Simulation summary

CrNa6S4 in P63mc was studied in GGA-PBEsol, where its magnetic moment equals 0.36 μB/atom.
Within PET-MAD-S 1.6 (machine-learned potential), dichromium boride in Fddd (+1.5% uniaxial strain along [100]) is found to have a volume of 9.3 Å³/atom. In the lab, unstrained Cr2B (I4/mcm) shows a volume of 9.67 Å³/atom (diffraction).